DFT results

TiGe2N4 in P-3m1
functional: DD-r2SCANH with spin-orbit coupling
smallest vertical gap relative to the band gap Eg, both from DD-r2SCANH: 0.88 eV

BaBiO2Cl in Cmcm
functional: r2SCAN
enthalpy of formation: -2.24 eV/atom

intermetallic Y3Cu4Sn4 in Immm, (110)-oriented surface
functional: RPBE
remark: on (110), nearest to Sn
RPBE energy barrier for dissociative chemisorption of H2(g): 0.65 eV
activation barrier Ea for H2(ads) dissociation calculated with the RPBE functional: 0.75 eV
H2 dissociation TS energy (RPBE): 0.65 eV
RPBE energy of H2 fragments coadsorbed on neighboring sites: 0.10 eV

BeGa2I4 (beryllium gallium iodide) in P21
functional: r2SCAN
mass density: 4.34 g/cm^3
energy above the convex hull of competing phases: 68 meV atom⁻¹
cohesive energy: 2.52 eV/atom

trigonal tripotassium sodium diselenate
functional: r2SCAN
atomic volume: 15.8 Å^3/atom
measured: volume 16.29 Å³/atom (diffraction)

NC–Si–CH2–Si–NH2 surface dimer under −1% strain
functional: PBE
strain and steric energy penalty: 0.61 eV per dimer
ionisation potential: 5.69 eV

intermetallic Li2Nb8Rh7Pt2 in I4/mmm
functional: r2SCAN+rVV10
net magnetization: 0.00 Bohr magnetons per atom

Ba2ZnCl6 (barium zinc chloride) in Pc
functional: r2SCAN+rVV10
net magnetization: 0.00 Bohr magnetons per atom

KBi2CuS4 (potassium bismuth copper sulfide) in Cmc21
functional: PBEsol
net magnetization: 0.00 Bohr magnetons per atom

intermetallic Be71Al in P-62m
functional: r2SCAN
enthalpy of formation: 0.02 eV/atom

CaZnP2O7 in P21
functional: r2SCAN+rVV10
computed smallest direct gap: 5.39 eV

TlPb2O2Br3 in C2/m
functional: r2SCAN
electronic part of the relative permittivity at the r²SCAN level: 5.42

CsCu4Sb2 in P63/mmc, (0001) surface, another cut
functional: r2SCAN+rVV10
surface formation energy: 0.69 J m-2

MgAu2S2 (magnesium gold sulfide) in P41212
functional: r2SCAN
mass density: 6.94 g/cm^3
energy above the convex hull of competing phases: 22 meV atom⁻¹
cohesive energy: 3.61 eV/atom

YAsTe in Cmcm
functional: PBE
atomic volume: 30.1 Å^3/atom

CeN in Fm-3m
functional: r2SCAN, for its lowest face
surface energy γ: 0.90 J m-2
WF: 1.47 eV